DFT results

[PBE+D4] monoclinic CsAg3S2 in C2/m, no. 12, (100) surface plane, 21.9-Å-thick slab: ionization energy = 3.96 eV
[PBEsol] WGeSi in I4mm, Ta substituting for W, 11.1% Ta: density of states within about 0.4 eV of the Fermi level = 0.227 states/eV per atom
[PBEsol] hexagonal disodium peroxide (NaO) in P-62m, no. 189: static dielectric constant = 5.8
[PBEsol+U+D3] LaCuOS in P4/nmm, (100) surface, 4.0 Å film (remark: doubtful: it includes the strain energy of another functional's geometry): surface energy = 1.18 J/m2
[PBE] orthorhombic dipalladium silicide (Pd2Si) in Pnma, no. 62: density of states within about 0.4 eV of the Fermi level = 0.193 states/eV per atom
[MACE-MPA-0 (machine-learned potential)] PdS2 in Pbca, Au substituting for Pd, 1 in 8 (remark: doubtful: it includes the strain energy of another functional's geometry): substitution energy = 1.01 eV
[GLLB-SC] defect stannite zinc indium selenide: calculated band gap = 1.76 eV; vs lab value: ZnIn2Se4 (I-42m): band gap 1.82 eV (film, 293 K, optical absorption)
[PET-OMat-S (machine-learned potential)] GeC7 in P-43m: energy of mixing from C and Ge in the Fd-3m structure = 690.1 meV/atom
[PW91] tetragonal HfZrN2 in P4/mmm, no. 123, (110) surface plane, 9.0-Å-thick slab (remark: doubtful: it includes the strain energy of another functional's geometry): surface energy = 1.41 J/m2
[LDA] monoclinic HfTiSe4 in C2/m, no. 12, isolated sheet, number of layers: 2 (remark: doubtful): density of states within about 0.2 eV of the Fermi level = 0.178 states/eV per atom
[PBEsol] trigonal CdZnO2 in P3m1, no. 156, Ga-for-Zn substitution, substitution level 1/9: lattice constant a = 3.364 Å, lattice constant c = 5.646 Å, mean distance from the doped site to its 4 nearest neighbours = 1.897 Å, change in volume per atom = 0.212 %
[HSE06] rock-salt stannous selenide in Fm-3m, no. 225, (110) surface plane, 12.6-Å-thick slab: calculated smallest direct gap = 1.045 eV; vs lab value: bulk SnSe (orthorhombic (GeS-type, Pnma)): smallest direct gap 1.07 eV (single crystal, 20 K, photoreflectance)
[PBE] rhombohedral Al2PAs in R3m, no. 160, neutral P antisite on the Al site (next to 3 As and 1 P), 64-atom simulation cell, with respect to the elemental phases: formation energy = 2.73 eV
[PBE] orthorhombic Ni3Sn in Pmmn, no. 59, (100) surface plane, 8.5-Å-thick slab: mean distance to the nearest neighbour = 2.557 Å, distance between the film's outermost nuclei = 6.745 Å, shortest distance between two atoms = 2.524 Å
[r2SCAN+D3(BJ)] tetragonal germanium disulphide (GeS2) in P4_2/nmc, no. 137: mean electron effective mass = 0.23 m_e
[r2SCAN] thorium(IV) silicate (ThSiO4), (110) surface slab, about 13 Å thick, with sulfur in place of the outermost oxygen: ionization energy = 6.20 eV
[PBE] rhombohedral AlIn in R-3m, no. 166, Ga-for-In substitution, substitution level 1/16: lattice constant a = 3.164 Å, mean distance from the doped site to its 12 nearest neighbours = 3.064 Å
[PET-MAD-S 1.6 (machine-learned potential)] GeSi4C in Cm, B substituting for C, 1 in 6: substitution energy = -0.63 eV
[PBEsol] vaesite (nickel disulphide), (001) surface plane, 11.0-Å-thick slab: surface energy = 0.34 J/m2
[PBEsol+D3(BJ)] tetradymite-type Sb2SeTe2 in R-3m, sheet, 2 layers: electron affinity = 4.37 eV
[MACE-MPA-0 (machine-learned potential)] monoclinic SiGe in Cm, no. 8, neutral vacant Ge site (site 5 of 6), 36-atom supercell, Ge-rich conditions: formation energy = 2.68 eV
[PET-MAD-S 1.6+D3(BJ) (machine-learned potential)] monoclinic Sn4Se5S3 in Cm, no. 8: volume = 24.9 Å³/atom
[PBEsol] tetragonal TiNiSi4 in P4/mmm, no. 123: density of states within about 0.4 eV of the Fermi level = 0.326 states/eV per atom
[HSE06@PBE] hexagonal bismuth tellurium chloride (BiTeCl) in P6_3mc, no. 186: calculated smallest direct gap = 1.771 eV; vs lab value: band gap 0.77 eV (an absorption edge that doping may raise slightly, at 5 K, by infrared transmission, on thin flakes)